Benchmark for C11H9NO2 (P-1)

Volume. Calculations give 9.15 Å³/atom with r2SCAN+rVV10. Measurements give 9.81 Å³/atom (193 K, diffraction).